VO2 (P21/c): calculated and measured properties

Cohesive energy: calculated: r²SCAN+rVV10 6.19 eV/atom; DFT-r2SCAN 6.06 eV/atom; DFT-PBE 6.12 eV/atom | lab: 5.96 eV per atom (heats of formation); 5.9241 eV per atom (monoclinic, 0 K)
Band gap: calculated: DFT-r2SCAN 0.13 eV; revTPSS 0.00 eV; DFT-HSE06 2.17 eV; r²SCAN+U 0.64 eV; DFT-PBEsol 0.00 eV; DFT (LDA) 0.00 eV; SCAN 0.27 eV; r²SCANh 1.42 eV; r²SCAN+D3(BJ)-ATM 0.00 eV; r²SCAN+rVV10 0.10 eV; DFT-PBE 0.00 eV | lab: 0.7 eV (monoclinic M1, approximate, insulating phase below 68 C); 0.6 eV (monoclinic M1)
Bulk modulus: calculated: DFT-PBE 210.5 GPa; r²SCAN+U 160 GPa; PET-OMat-S (machine-learned potential) 214.5 GPa; r²SCAN+rVV10 166 GPa; DFT-r2SCAN 161 GPa | lab: 194 GPa (monoclinic M1, single crystal, 300 K, single-crystal XRD equation of state)